Simulation summary

When post-perovskite CaRuO3 is calculated with DFT-r2SCAN, the mass per unit volume is 5.644 g/cm³, the mean nearest-neighbour distance is 2.059 angstrom, the unit cell dimension a is 3.153 angstrom, the unit cell dimension b is 9.707 angstrom, the unit-cell parameter c is 7.274 angstrom and the mean distance d_avg of the 6 nearest atoms from the Ru site is 2.000 angstrom. In experiments on CaRuO3 (Cmcm), a = 3.115, b = 9.827, c = 7.296 Å (powder XRD, on the paper's own axes).
When Nb3TaC3Si (space group P3m1) is calculated with DFT-PBE, the mass per unit volume is 8.639 g/cm³, the mean nearest-neighbour distance is 2.269 angstrom, the unit cell dimension a is 3.181 angstrom, the unit-cell parameter c is 22.98 angstrom and the mean first-shell distance at the Ta site is 2.227 angstrom.